Computed values

| Crystal | Symmetry | expt. | Method | Result |
|---|---|---|---|---|
| Hf5CuSn3 | P63/mcm | - | r2SCAN | formation energy -0.4 eV/atom |
| Br₂ClV | #12 | - | r2SCAN+U+rVV10 | formation energy -1.2 eV/atom |
| chlorine oxide trifluoride | #8 | - | diffusion Monte Carlo on cohesion (with LDA's fixed nodes, against r2SCAN+rVV10) | correction by diffusion Monte Carlo to the cohesive energy -0.40 eV per atom |
| CdGd₂PbRh₄ | #123 | - | r2SCAN | density 11.72 g/cm³; energy above competing phases 13 meV/atom; cohesive energy 4.79 eV/atom; states at Fermi level 0.38 per eV per atom |
| CoIrOs | #164 | - | PBEsol | density 18.80 g/cm³; states at Fermi level 0.93 per eV per atom |
| AlLi₃S₄Zn | #20 | - | r2SCANh | volume 19 Å³/atom |
| Ba₂K₂OTe₂ | #139 | - | HSE06 | calculated band gap 2.5 eV |
| CsCuCdS2 | Cmme | - | r2SCAN+rVV10 | volume 26 Å³/atom |
| CuF₆Mn₂ | #3 | - | r2SCAN+U | volume 12 Å³/atom |
| CrH₈Zr | #82 | - | HSE06 | calculated least direct gap 2.60 eV |
| AlF₆Fe | #225 | - | r2SCAN+U | calculated least direct gap 4.13 eV |
| lead hafnate | #161 | - | HSE06 | formation energy -2.6 eV/atom |
| Eu₃Ga₈ | #71 | - | PBE | density 6.85 g/cm³; energy above competing phases 2 meV/atom; cohesive energy 2.95 eV/atom; states at Fermi level 0.74 per eV per atom |
| Mg2Al2O5 | P21 | - | r2SCAN | formation energy -3.1 eV/atom |
| BaFe₂OS₂ | #59 | - | r2SCAN | density 4.43 g/cm³; cohesive energy 4.85 eV/atom |
| scheelite-type zirconium orthosilicate | - | ZrSiO4 (I41/amd): formation enthalpy = -2024 kJ/mol, or -3.496 eV/atom (298 K, NIST-JANAF thermochemical tables) | PBE0 | formation energy -3.2 eV/atom |